Calculated properties

## AlLiO2 [Aem2]
PBEsol results
E_f: -2.7 eV/atom
experimental value: AlLiO2 (P41212): formation enthalpy -1188 kJ/mol (298.15 K, isoperibol solution calorimetry)

## GeSc2Se [Fmmm]
SevenNet-l3i5 (machine-learned potential) results
E_f: -1.2 eV/atom